Computed values

Compound	Symmetry	Method	Result	experiment
B2S2O9	C2, no. 5	Boltzmann equation in r²SCAN+rVV10	share of the lattice thermal conductivity that is tunnelling between modes at 300 K by the Boltzmann equation in r2SCAN 2.14 %; ratio of the best direction's lattice thermal conductivity to the worst's at 300 K by the Boltzmann equation in r2SCAN 6.05; lattice thermal conductivity in its worst direction at 300 K by the Boltzmann equation in r2SCAN 2.78 W/(m K); mean width of the phonons, as a share of their frequency, at 300 K by the Boltzmann equation in r2SCAN 0.89 %; mean lattice thermal conductivity in r2SCAN with dispersion forces at 300 K 12.11 W/(m K)	-
BeZnSi2P4	I-4	Boltzmann equation in r²SCAN	share of the lattice thermal conductivity that is tunnelling between modes at 300 K by the Boltzmann equation in r2SCAN 0.17 %; ratio of the best direction's lattice thermal conductivity to the worst's at 300 K by the Boltzmann equation in r2SCAN 1.08; lattice thermal conductivity in its worst direction at 300 K by the Boltzmann equation in r2SCAN 37.48 W/(m K); mean width of the phonons, as a share of their frequency, at 300 K by the Boltzmann equation in r2SCAN 0.37 %; mean lattice thermal conductivity at 300 K by the Boltzmann equation in r2SCAN 39.41 W/(m K); mean lattice thermal conductivity in r2SCAN at 300 K in grains of 20 nm 4.93 W/(m K)	-
Zr3SnO8	P-43m, no. 215	Boltzmann equation in r²SCAN	share of the lattice thermal conductivity that is tunnelling between modes at 300 K by the Boltzmann equation in r2SCAN 16.39 %; ratio of the best direction's lattice thermal conductivity to the worst's at 300 K by the Boltzmann equation in r2SCAN 1.00; lattice thermal conductivity in its worst direction at 300 K by the Boltzmann equation in r2SCAN 4.08 W/(m K); mean width of the phonons, as a share of their frequency, at 300 K by the Boltzmann equation in r2SCAN 3.55 %; mean lattice thermal conductivity at 300 K by the Boltzmann equation in r2SCAN 4.08 W/(m K); mean lattice thermal conductivity in r2SCAN at 300 K in grains of 20 nm 2.97 W/(m K)	-
Ca2MgWO6	P21/c	Boltzmann equation in r²SCAN	share of the lattice thermal conductivity that is tunnelling between modes at 300 K by the Boltzmann equation in r2SCAN 9.56 %; ratio of the best direction's lattice thermal conductivity to the worst's at 300 K by the Boltzmann equation in r2SCAN 1.19; lattice thermal conductivity in its worst direction at 300 K by the Boltzmann equation in r2SCAN 4.67 W/(m K); mean width of the phonons, as a share of their frequency, at 300 K by the Boltzmann equation in r2SCAN 2.13 %; mean lattice thermal conductivity in r2SCAN at 300 K 5.09 W/(m K)	-
LiGe3SbTe5	R3m	Boltzmann equation in r²SCAN	share of the lattice thermal conductivity that is tunnelling between modes at 300 K by the Boltzmann equation in r2SCAN 27.79 %; ratio of the best direction's lattice thermal conductivity to the worst's at 300 K by the Boltzmann equation in r2SCAN 3.26; lattice thermal conductivity in its worst direction at 300 K by the Boltzmann equation in r2SCAN 0.34 W/(m K); mean width of the phonons, as a share of their frequency, at 300 K by the Boltzmann equation in r2SCAN 7.24 %; mean lattice thermal conductivity in r2SCAN at 300 K 0.857 W/(m K)	-
ordered MgTe0.25Se0.75	R3m, no. 160	Boltzmann equation in r²SCAN+rVV10	share of the lattice thermal conductivity that is tunnelling between modes at 300 K by the Boltzmann equation in r2SCAN 1.00 %; ratio of the best direction's lattice thermal conductivity to the worst's at 300 K by the Boltzmann equation in r2SCAN 1.63; lattice thermal conductivity in its worst direction at 300 K by the Boltzmann equation in r2SCAN 8.36 W/(m K); mean width of the phonons, as a share of their frequency, at 300 K by the Boltzmann equation in r2SCAN 0.80 %; mean lattice thermal conductivity in r2SCAN with dispersion forces at 300 K 11.8 W/(m K)	-
RbGe3As3	Pnma, no. 62	Boltzmann equation in r²SCAN	share of the lattice thermal conductivity that is tunnelling between modes at 300 K by the Boltzmann equation in r2SCAN 4.40 %; ratio of the lattice thermal conductivity in r2SCAN at 300 K in the best direction to that in the worst 12.95; lattice thermal conductivity in r2SCAN at 300 K in the worst direction 0.35 W/(m K); mean width of the phonons, as a share of their frequency, in r2SCAN at 300 K 1.5 %; mean lattice thermal conductivity at 300 K by the Boltzmann equation in r2SCAN 1.91 W/(m K)	-
ZnInSbTe	R3m, no. 160	Boltzmann equation in r²SCAN+rVV10	share of the lattice thermal conductivity that is tunnelling between modes at 300 K by the Boltzmann equation in r2SCAN 0.68 %; ratio of the best direction's lattice thermal conductivity to the worst's at 300 K by the Boltzmann equation in r2SCAN 1.10; lattice thermal conductivity in its worst direction at 300 K by the Boltzmann equation in r2SCAN 7.04 W/(m K); mean width of the phonons, as a share of their frequency, at 300 K by the Boltzmann equation in r2SCAN 1.70 %; mean lattice thermal conductivity at 300 K by the Boltzmann equation in r2SCAN 7.28 W/(m K)	-
Cu2BeGeTe4	I-4, no. 82	Boltzmann equation in r²SCAN+rVV10	share of the lattice thermal conductivity that is tunnelling between modes at 300 K by the Boltzmann equation in r2SCAN 0.47 %; ratio of the best direction's lattice thermal conductivity to the worst's at 300 K by the Boltzmann equation in r2SCAN 1.09; lattice thermal conductivity in its worst direction at 300 K by the Boltzmann equation in r2SCAN 11.86 W/(m K); mean width of the phonons, as a share of their frequency, at 300 K by the Boltzmann equation in r2SCAN 0.97 %; mean lattice thermal conductivity at 300 K by the Boltzmann equation in r2SCAN 12.57 W/(m K)	-
CaIn10O16	R3m, no. 160	Boltzmann equation in r²SCAN	share of the lattice thermal conductivity that is tunnelling between modes at 300 K by the Boltzmann equation in r2SCAN 9.67 %; ratio of the best direction's lattice thermal conductivity to the worst's at 300 K by the Boltzmann equation in r2SCAN 1.10; lattice thermal conductivity in its worst direction at 300 K by the Boltzmann equation in r2SCAN 5.32 W/(m K); mean width of the phonons, as a share of their frequency, at 300 K by the Boltzmann equation in r2SCAN 1.76 %; mean lattice thermal conductivity in r2SCAN at 300 K 5.68 W/(m K)	-
titanium trisulphide	P21/m, no. 11	Boltzmann equation in r²SCAN+D4	share of the lattice thermal conductivity that is tunnelling between modes at 300 K by the Boltzmann equation in r2SCAN 2.14 %; mean lattice thermal conductivity at 300 K by the Boltzmann equation in r2SCAN 8.57 W/(m K); mean width of the phonons, as a share of their frequency, in r2SCAN with dispersion forces at 300 K 2.5 %; lattice thermal conductivity in its worst direction at 300 K by the Boltzmann equation in r2SCAN 1.49 W/(m K); ratio of the lattice thermal conductivity in r2SCAN with dispersion forces at 300 K in the best direction to that in the worst 11.1	thermal conductivity 3.5 W/(m K) (polycrystal, 95% dense, laser flash diffusivity from 323 K)
ScAl3N4	Amm2	Boltzmann equation in r²SCAN	share of the lattice thermal conductivity that is tunnelling between modes at 300 K by the Boltzmann equation in r2SCAN 0.00 %; ratio of the best direction's lattice thermal conductivity to the worst's at 300 K by the Boltzmann equation in r2SCAN 1.67; lattice thermal conductivity in its worst direction at 300 K by the Boltzmann equation in r2SCAN 70.24 W/(m K); mean width of the phonons, as a share of their frequency, at 300 K by the Boltzmann equation in r2SCAN 0.30 %; mean lattice thermal conductivity in r2SCAN at 300 K 87.0 W/(m K)	-
CuZn2AlS4	I-42m	Boltzmann equation in r²SCAN	share of the lattice thermal conductivity that is tunnelling between modes at 300 K by the Boltzmann equation in r2SCAN 1.30 %; ratio of the best direction's lattice thermal conductivity to the worst's at 300 K by the Boltzmann equation in r2SCAN 1.02; lattice thermal conductivity in its worst direction at 300 K by the Boltzmann equation in r2SCAN 12.30 W/(m K); mean width of the phonons, as a share of their frequency, at 300 K by the Boltzmann equation in r2SCAN 2.38 %; mean lattice thermal conductivity in r2SCAN at 300 K 12.36 W/(m K)	-
Ni3In7	Im-3m, no. 229	Boltzmann equation in r²SCAN	share of the lattice thermal conductivity that is tunnelling between modes at 300 K by the Boltzmann equation in r2SCAN 11.95 %; mean width of the phonons, as a share of their frequency, in r2SCAN at 300 K 3.8 %	-
Cu2MgSiS4	Pmn21	Boltzmann equation in r²SCAN	share of the lattice thermal conductivity that is tunnelling between modes at 300 K by the Boltzmann equation in r2SCAN 4.00 %; ratio of the lattice thermal conductivity in r2SCAN at 300 K in the best direction to that in the worst 1.28; lattice thermal conductivity in r2SCAN at 300 K in the worst direction 4.15 W/(m K); mean width of the phonons, as a share of their frequency, in r2SCAN at 300 K 2.7 %; mean lattice thermal conductivity at 300 K by the Boltzmann equation in r2SCAN 4.80 W/(m K)	-
Cd5TeS4	I-4m2	Boltzmann equation in r²SCAN+rVV10	share of the lattice thermal conductivity that is tunnelling between modes at 300 K by the Boltzmann equation in r2SCAN 3.10 %; ratio of the best direction's lattice thermal conductivity to the worst's at 300 K by the Boltzmann equation in r2SCAN 1.62; lattice thermal conductivity in its worst direction at 300 K by the Boltzmann equation in r2SCAN 2.46 W/(m K); mean width of the phonons, as a share of their frequency, at 300 K by the Boltzmann equation in r2SCAN 1.53 %; mean lattice thermal conductivity at 300 K by the Boltzmann equation in r2SCAN 3.48 W/(m K)	-
CdPo	F-43m	Boltzmann equation in r²SCAN+rVV10	share of the lattice thermal conductivity that is tunnelling between modes at 300 K by the Boltzmann equation in r2SCAN 2.00 %; mean width of the phonons, as a share of their frequency, at 300 K by the Boltzmann equation in r2SCAN 3.10 %	-
zirconium triselenide	P21/m, no. 11	Boltzmann equation in r²SCAN+rVV10	share of the lattice thermal conductivity that is tunnelling between modes at 300 K by the Boltzmann equation in r2SCAN 2.01 %; ratio of the best direction's lattice thermal conductivity to the worst's at 300 K by the Boltzmann equation in r2SCAN 8.54; lattice thermal conductivity in its worst direction at 300 K by the Boltzmann equation in r2SCAN 0.93 W/(m K); mean width of the phonons, as a share of their frequency, at 300 K by the Boltzmann equation in r2SCAN 2.16 %; mean lattice thermal conductivity in r2SCAN with dispersion forces at 300 K 4.5 W/(m K)	thermal conductivity 5.4 W/(m K) (polycrystal, 82% dense, 300 K, PPMS)
AgMg2InS4	Cm, no. 8	Boltzmann equation in r²SCAN+rVV10	share of the lattice thermal conductivity that is tunnelling between modes at 300 K by the Boltzmann equation in r2SCAN 8.99 %; ratio of the best direction's lattice thermal conductivity to the worst's at 300 K by the Boltzmann equation in r2SCAN 2.47; lattice thermal conductivity in its worst direction at 300 K by the Boltzmann equation in r2SCAN 0.95 W/(m K); mean width of the phonons, as a share of their frequency, in r2SCAN with dispersion forces at 300 K 3.4 %; mean lattice thermal conductivity at 300 K by the Boltzmann equation in r2SCAN 1.61 W/(m K)	-
ordered Hf0.75Ti0.25O2	P-1, no. 2	Boltzmann equation in r²SCAN	share of the lattice thermal conductivity that is tunnelling between modes at 300 K by the Boltzmann equation in r2SCAN 14.00 %; ratio of the best direction's lattice thermal conductivity to the worst's at 300 K by the Boltzmann equation in r2SCAN 1.23; lattice thermal conductivity in its worst direction at 300 K by the Boltzmann equation in r2SCAN 4.13 W/(m K); mean width of the phonons, as a share of their frequency, at 300 K by the Boltzmann equation in r2SCAN 2.30 %; mean lattice thermal conductivity in r2SCAN at 300 K 4.54 W/(m K)	-
InSiP	Imm2, no. 44	Boltzmann equation in r²SCAN+rVV10	share of the lattice thermal conductivity that is tunnelling between modes at 300 K by the Boltzmann equation in r2SCAN 0.13 %; ratio of the best direction's lattice thermal conductivity to the worst's at 300 K by the Boltzmann equation in r2SCAN 1.31; lattice thermal conductivity in its worst direction at 300 K by the Boltzmann equation in r2SCAN 28.19 W/(m K); mean width of the phonons, as a share of their frequency, at 300 K by the Boltzmann equation in r2SCAN 0.55 %; mean lattice thermal conductivity in r2SCAN with dispersion forces at 300 K 31.6 W/(m K)	-
TaRhSn	F-43m, no. 216	Boltzmann equation in r²SCAN	share of the lattice thermal conductivity that is tunnelling between modes at 300 K by the Boltzmann equation in r2SCAN 0.41 %; ratio of the best direction's lattice thermal conductivity to the worst's at 300 K by the Boltzmann equation in r2SCAN 1.00; lattice thermal conductivity in its worst direction at 300 K by the Boltzmann equation in r2SCAN 19.12 W/(m K); mean width of the phonons, as a share of their frequency, at 300 K by the Boltzmann equation in r2SCAN 0.56 %; mean lattice thermal conductivity at 300 K by the Boltzmann equation in r2SCAN 19.12 W/(m K)	-
CdAlON	Pmc21, no. 26	Boltzmann equation in r²SCAN	share of the lattice thermal conductivity that is tunnelling between modes at 300 K by the Boltzmann equation in r2SCAN 0.55 %; ratio of the best direction's lattice thermal conductivity to the worst's at 300 K by the Boltzmann equation in r2SCAN 1.69; lattice thermal conductivity in its worst direction at 300 K by the Boltzmann equation in r2SCAN 15.49 W/(m K); mean width of the phonons, as a share of their frequency, at 300 K by the Boltzmann equation in r2SCAN 0.93 %; mean lattice thermal conductivity at 300 K by the Boltzmann equation in r2SCAN 20.48 W/(m K)	-
Gd3SbO7	Cmcm, no. 63	Boltzmann equation in r²SCAN	share of the lattice thermal conductivity that is tunnelling between modes at 300 K by the Boltzmann equation in r2SCAN 28.00 %; mean width of the phonons, as a share of their frequency, at 300 K by the Boltzmann equation in r2SCAN 7.60 %	-